Simulation summary

formula  space group  method  calculated band gap [eV]  expt.
cubic CaZrF$_{6}$  -  HSE06  9.26  -
Ba$_{2}$PbTeO$_{6}$  C2/m, No. 12  HSE06  3.10  -
Sr4V4O11  Pm  r2SCAN  0.00  -
MgGa$_{2}$SnAs$_{4}$ (magnesium gallium tin arsenide)  I$\bar{4}$2m, No. 121  HSE06  1.17  -
In$_{4}$Te$_{3}$ (indium telluride)  Pnnm, No. 58  G0W0 with spin-orbit coupling  0.55  band gap 0.48 eV (In4Se3 type, orthorhombic, direct)
SrO (strontium oxide)  Pm$\bar{3}$m, No. 221  PBE0  5.06  SrO (Fm-3m): band gap 6.0 eV
Na$_{3}$LiWO$_{5}$ (sodium lithium tungsten oxide)  P$\bar{1}$, No. 2  HSE06  5.05  -
LiTlSnO$_{4}$ (lithium thallium tin oxide)  Pmc2$_{1}$, No. 26  HSE06  2.41  -
alpha-NaVO$_{3}$  -  HSE06  4.84  band gap 3.1 eV (powder, 295 K, diffuse reflectance)
ScAl$_{3}$N$_{4}$ (scandium aluminum nitride)  I$\bar{4}$2m, No. 121  HSE06  4.11  -
chalcopyrite ZnSiAs$_{2}$  I$\bar{4}$2d, No. 122  r2SCAN+rVV10  1.36  band gap 1.7 eV (chalcopyrite, 300 K, direct)
La$_{3}$ScS$_{6}$ (lanthanum scandium sulfide)  R$\bar{3}$, No. 148  DD-RSH-CAM with spin-orbit coupling  4.02  -
K$_{3}$HfS$_{3}$ (potassium hafnium sulfide)  C2/m, No. 12  r2SCAN+rVV10  0.54  -
K$_{2}$Zn$_{5}$As$_{4}$ (potassium zinc arsenide)  Cmcm, No. 63  r2SCAN  0.64  -
Zr3Te4S2  P3m1  HSE06  0.00  -
MgCd$_{2}$ZnTe$_{4}$ (magnesium cadmium zinc telluride)  I$\bar{4}$, No. 82  HSE06  2.05  -